MACE-MPA-0 (machine-learned potential) run on clinopyroxene MgGeO3 finished: mean atomic volume = 11.3 Å3/atom; vs measured: volume = 10.88 Å³/atom (293 K, diffraction)
DFT (r2SCAN) run on TaNbAsP (010) surface in Imm2, 5.1 Å thick (remark: doubtful: it includes the strain energy of another functional's geometry) finished: surface energy = 2.68 J m-2
revPBE run on W in Im-3m, (111) surface, 5.5 Å film finished: workfunction = 4.06 eV; vs measured: work function = 4.47 eV (single crystal, (111) face, clean surface)
PW91 run on Li3LaAg4 in Im-3m finished: density of electronic states g(E) within roughly 0.4 eV on either side of the Fermi level = 0.459 states/eV per atom
DFT (r2SCAN) run on Al2AsSb in R3m, (11-20) surface, 6.3 Å film finished: mean nearest-neighbour distance = 2.497 Å, vertical distance between the film's topmost and bottommost nuclei = 4.906 Å, smallest interatomic separation = 2.418 Å
optB88-vdW run on LaY in P3m1 finished: density of electronic states g(E) within roughly 0.4 eV on either side of the Fermi level = 1.535 states/eV per atom
PBE+D3(BJ) run on Bi2Sb2Se3Te3 in P-1, neutral Te-on-Bi antisite defect (Te(Bi)), 30 atoms per supercell, pure elements as reference finished: ΔE_f = 1.31 eV
DFT-PBEsol run on orthorhombic MgSiN2 in Pna21, (100) surface, 5.3 Å film finished: VBM depth below vacuum = 4.88 eV
PET-MAD-S 1.6 (machine-learned potential) run on ordered ZnSe0.5Te0.5 in P3m1 finished: ΔH_f = -0.70 eV per atom
DFT-PBE run on TaW2MoS8 in Pmm2, Bi substituting for W (site 1 of 2), 1 in 4 finished: density of electronic states g(E) within roughly 0.4 eV on either side of the Fermi level = 0.190 states/eV per atom
DFT-PBEsol run on L21 Co2FeAl, neutral vacant Fe site (Va(Fe)), supercell size: 32 atoms finished: net spin magnetisation per cell = 32.63 μB, largest on-site spin moment = 2.729 μB
DFT-PBE run on SnF2 in P41212, (001) surface, 15.0 Å film finished: surface energy = 0.23 J m-2
DFT-PBE run on Sn2GeSi3N8 in Pm (remark: doubtful) finished: orientationally averaged effective hole mass (harmonic average) = 2.161 m₀
DFT-PBEsol run on ordered Ta0.5Nb0.5N (100) surface in Imm2, 4.4 Å thick finished: mean nearest-neighbour distance = 2.091 Å, vertical distance between the film's topmost and bottommost nuclei = 2.804 Å, smallest interatomic separation = 2.031 Å
WC run on Ta2TiC3 in Immm, (010) surface, 8.9 Å film finished: theoretical E_g = 0.00 eV
r²SCAN+rVV10 run on YCI in C2/m, atomically thin sheet, 1L finished: workfunction = 4.40 eV